Calculated properties

GGA-PBE gives Li2Sb (space group P-62m) a volume of 19.7 Å³ per atom. When Li2Sb (P-62c) is measured, the volume is 19.83 Å³/atom (diffraction).
r²SCAN gives RbTlTe₂ (space group I-4m2) a volume of 39.7 Å³ per atom.